Calculated properties

crystal	symmetry	case	functional	remark	result	observed
GeSiN2O	Cm	-	r2SCAN meta-GGA	doubtful: it includes the strain energy of another functional's geometry	energy of formation -1.26 eV per atom	-
Ti2NbRu4Al	R-3m	Pb_{Al} center, 1 out of 4	GGA-PBE	-	density of states within about 0.4 eV of the Fermi level 0.272 states/eV per atom	-
PbSnO2	P4mm	sheet, 1 layer	rev-vdW-DF2	doubtful	electron affinity 2.12 eV	-
Pd4GeSi3	Pm	-	PET-MAD-S 1.6 (machine-learned potential)	-	bulk modulus 140 GPa	-
CaF2	Fm-3m	Se substituting for F, 1 in 16	r2SCAN+D3(BJ)	doubtful: it includes the strain energy of another functional's geometry	substitution energy 8.73 eV	-
Ba3ZrTi2O9	Amm2	-	HSE06 hybrid DFT	-	calculated widest gap near the Fermi level 4.199 eV; calculated gap between filled and empty levels 4.199 eV	-
aluminum nitride (AlN)	-	O_{N} center, 1 out of 18	PW91	doubtful	net spin moment of the cell 0.480 μB; largest spin moment on one atom 0.045 μB	-
rhodium (Rh)	-	Cu_{Rh} center, 1 out of 27	GGA-PBEsol	-	density of states within about 0.4 eV of the Fermi level 1.391 states/eV per atom	-
scandium aluminate (ScAlO3)	R3c	(11-20) face, 10.1 Å thick film	GGA-PBEsol	-	electron affinity 2.80 eV	-
ordered In0.5Ga0.5Se	R3m	-	r2SCAN+D3(BJ)	-	calculated smallest direct gap 0.754 eV	-
hexagonal GaTe	P63/mmc	sheet, 2 layers	PBE+D3(BJ)	-	calculated smallest direct gap 1.295 eV	GaTe (P63/mmc): smallest direct gap 1.45 eV (film, optical transmission)
IrAl3 (11-20)	P6_3/mmc	10.7 Å thick film	GGA-PBEsol	-	work function 4.57 eV	-
hcp Mg	P63/mmc	-	r2SCAN meta-GGA	-	density of states within about 0.4 eV of the Fermi level 0.355 states/eV per atom	-
ordered AlP0.5Sb0.375As0.125	R3m	neutral Al_{P} center (site 2 of 2), relative to the pure elements, supercell of 32 atoms	PET-OMat-S (machine-learned potential)	-	defect formation energy 3.26 eV	-
SiGe2S6	C2	-	r2SCAN meta-GGA	doubtful: it includes the strain energy of another functional's geometry	energy of mixing from SiS2 and GeS2 in the P3221 structure -0.976 meV/atom	-
ZrN	P63/mmc	neutral H interstitial, 36-atom cell	GGA-PBEsol	-	density of states within about 0.4 eV of the Fermi level 0.248 states/eV per atom	-